Simulation summary

Task: estimate the r²SCAN+rVV10+SOC result for tetragonal CTe$_{2}$ (carbon ditelluride) (space group P4$_{2}$/mnm, no. 136).
Answer: harmonic average of the effective mass of holes over crystal directions 0.508 m0

Q: What does DFT-HSE06 give for tetragonal Mo1 Nb5 W4 (space group P4/mmm, no. 123)?
A: The C$_{33}$ is 389.3 GPa, the C$_{44}$ is 34.89 GPa, the ν$_{VRH}$ is 0.392, the longitudinal wave velocity of the polycrystalline aggregate is 5.014 km/s, the transverse sound velocity v$_{t}$ of the polycrystalline aggregate is 2.113 km/s and the θ$_{D}$^el is 278.8 K.

Q: What does DFT-HSE06 give for trigonal Mg5 S4 Sn1 Te2 (space group P3m1, no. 156) (on the lattice of Mg5ZnS4Te2)?
A: The calculated band gap is 1.74 eV.

Q: What does DFT-HSE06 give for trigonal Pt2 S1 Se5 W1 (space group P3m1, no. 156)?
A: The electronic density of states near the Fermi level (within about 0.2 eV) is 0.109 states/eV per atom.

Q: What does DFT-r2SCAN give for tetragonal Cu2 Fe1 Ga3 (space group P4/mmm, no. 123) (remark: without LO-TO splitting)?
A: The highest Γ-point phonon frequency is 246 cm-1.

Task: estimate the DFT-r2SCAN result for monoclinic Cu1 Ga1 Se3 Zn1 (space group Cc, no. 9).
Answer: cell volume per atom 22.2 Å3/atom

Q: What does DFT (LDA) give for monoclinic Al4 Co1 Cu4 Ni1 (space group Cm, no. 8) (at 4.5 GPa)?
A: The electronic density of states near the Fermi level (within about 0.2 eV) is 0.516 states/eV per atom.

Q: What does DFT-r2SCAN give for CsCl-type AuY?
A: The cell volume per atom is 23.0 Å3/atom.
In experiments on it, the volume is 22.54 Å³/atom (diffraction).

Task: estimate the DFT-PBEsol result for rhombohedral Br1 F6 Li1 (space group R-3m, no. 166).
Answer: lowest optical phonon frequency at Γ (imaginary shown as negative) -111.2 cm-1, mean electronic dielectric constant ε$_{∞}$ 2.144, n$_{∞}$ (orientational average) 1.464 and signed birefringence (n$_{ε}$ − n$_{ω}$) 0.091

Q: What does HSEsol give for tetragonal Ni$_{2}$B (dinickel boride) (space group I4/mcm, no. 140)?
A: The electronic density of states near the Fermi level (within about 0.2 eV) is 0.371 states/eV per atom.

Task: estimate the EAM (force field) result for fcc aluminum.
Answer: modulus of rigidity (Hill average) 25.66 GPa, Young's modulus (Voigt–Reuss–Hill average) 69.08 GPa, C$_{11}$ 104.6 GPa, C$_{12}$ 59.97 GPa, C$_{44}$ 28.16 GPa and ν$_{VRH}$ 0.346
In the lab, it shows a shear modulus of 25 GPa (approximate), a Young's modulus of 69 GPa (293 K), a C11 of 108.2 GPa (fcc, single crystal, 298 K), a C12 of 62 GPa (fcc, single crystal, 298 K), a C44 of 28.4 GPa (fcc, single crystal, 298 K) and a Poisson's ratio of 0.34 (pure, soft).

Q: What does DFT-PBEsol give for tetragonal Ba1 Cu2 Eu1 F2 Se2 (space group P4mm, no. 99) (+1% biaxial strain in the (001) plane)?
A: The cell volume per atom is 18.4 Å3/atom.